First-principles data

LiZn₂GaO₄ (I4̄2m) by DFT (LDA) => theoretical lowest direct band-gap energy E_dir 1.909 eV
zinc-blende ZnS, ε_biax = +0.5% in the (111) plane by hybrid DFT (HSE06) => theoretical lowest direct band-gap energy E_dir 3.332 eV; vs lab value: unstrained ZnS (sphalerite, F-43m): band gap 3.6 eV
ordered Sn₀.₄Ge₀.₂Si₀.₄ (R3̄m) by hybrid DFT (HSE06) (remark: doubtful) => theoretical lowest direct band-gap energy E_dir 0.452 eV
In₂Al₂PAs₃ (P3m1), ε_biax = -2.4% in the (101̄0) plane by DFT-PBEsol => theoretical lowest direct band-gap energy E_dir 0.824 eV
ordered Mg₀.₇₅Cd₀.₂₅O (Imm2) by RS-DDH => theoretical lowest direct band-gap energy E_dir 4.567 eV
Sc6WO12 (R-3) by DD-RSH-CAM => theoretical lowest direct band-gap energy E_dir 5.801 eV
Au₂Al₂SSe₃ (C2) by hybrid DFT (HSE06) => theoretical lowest direct band-gap energy E_dir 3.020 eV
lithium selenide (Fdd2) by hybrid DFT (HSE06) => theoretical lowest direct band-gap energy E_dir 3.847 eV
Lu₂C₃N₆ (C2/m), with the lattice vectors of Y₂C₃N₆ by B3PW91 => theoretical lowest direct band-gap energy E_dir 4.262 eV
CuInSiS4 (I-4), +0.5% biaxial strain in the (001) plane by DFT-PBEsol => theoretical lowest direct band-gap energy E_dir 1.518 eV
SbCl₂Br (P1) by GW (G0W0@r2SCAN) => theoretical lowest direct band-gap energy E_dir 3.735 eV
PtTeO4 (I-4) by SCAN => theoretical lowest direct band-gap energy E_dir 0.705 eV
LiZnBO₃ (P1̄) by hybrid DFT (HSE06) => theoretical lowest direct band-gap energy E_dir 5.785 eV
NbS₂IBr (P1̄) by r2SCAN+SOC => theoretical lowest direct band-gap energy E_dir 1.605 eV
KNa₄CuO₂Se (P4/mmm) by hybrid DFT (HSE06) => theoretical lowest direct band-gap energy E_dir 2.916 eV
Mg2W3O8 (P63mc) by HISS (remark: doubtful: the cells may differ in a second way, such as a distortion that only some of them made, so their differences needn't come from the stated change) => theoretical lowest direct band-gap energy E_dir 2.606 eV
Ga₄PAsSb₂ (R3m) by HISS (remark: doubtful) => theoretical lowest direct band-gap energy E_dir 0.421 eV
chalcopyrite silver aluminum disulfide, ε_biax = +2.4% in the (001) plane by DFT (LDA) => theoretical lowest direct band-gap energy E_dir 1.748 eV; vs lab value: unstrained AgAlS2 (I-42d): band gap 3.13 eV (single crystal, room-temperature gap)
Cs₃Ag₂Cl₂Br₃ (I4/mmm), uniaxial strain ε = +2% along [110] by hybrid DFT (HSE06) => theoretical lowest direct band-gap energy E_dir 3.876 eV
rock-salt lead sulphide, uniaxial strain ε = -0.5% along [110] by MGGAC => theoretical lowest direct band-gap energy E_dir 0.739 eV; vs lab value: unstrained PbS (rocksalt, Fm-3m): smallest direct gap 0.41 eV (300 K, direct)
InGa₂BP₄ (R3m) by HSE03+SOC => theoretical lowest direct band-gap energy E_dir 0.648 eV
ordered Mg₀.₅Zn₀.₅O (C2/m), 5 GPa by hybrid DFT (HSE06) => theoretical lowest direct band-gap energy E_dir 4.450 eV; vs lab value: Mg0.5Zn0.5O (alloy, P63mc): band gap 4.5 eV (film)
ordered BeS₀.₂Te₀.₈ (R3m), ε_biax = +2% in the (101̄0) plane by hybrid DFT (HSE06) => theoretical lowest direct band-gap energy E_dir 2.537 eV, E(ε) − E(0) 7.265 meV per atom, half-trace of the in-plane stress tensor (compression negative) 2.732 GPa
Na₂SrSbF (P4/mmm) by GW (G0W0@PBEsol) => theoretical lowest direct band-gap energy E_dir 1.930 eV
Al₄NP₂As (Pmm2), uniaxial strain ε = +1% along [001] by hybrid DFT (HSE06) => theoretical lowest direct band-gap energy E_dir 1.486 eV
ScBiO3 (Cc), +3% biaxial strain in the (100) plane, other dimensions held by hybrid DFT (HSE06) => theoretical lowest direct band-gap energy E_dir 4.175 eV
ordered Ba₀.₅Ca₀.₅Te (R3m), with the lattice vectors of BaSrTe₂ by hybrid DFT (HSE06) => theoretical lowest direct band-gap energy E_dir 2.828 eV
AgTl4AlSe8 (P-42m), on the lattice of AgIn4AlSe8 by hybrid DFT (HSE06) => theoretical lowest direct band-gap energy E_dir 0.726 eV
GaAl₆P₄As₃ (R3m), ε_biax = +1% in the (112̄0) plane by rev-vdW-DF2 => theoretical lowest direct band-gap energy E_dir 1.460 eV
Cu2ZnZrSe4 (I-42m) by hybrid DFT (HSE06) => theoretical lowest direct band-gap energy E_dir 1.821 eV
vacancy-ordered double perovskite cesium hafnium bromide (Fm3̄m) by DD-r2SCANH+SOC => theoretical lowest direct band-gap energy E_dir 5.807 eV
Ag₃AuS₂ (R32) by hybrid DFT (HSE06) => theoretical lowest direct band-gap energy E_dir 2.493 eV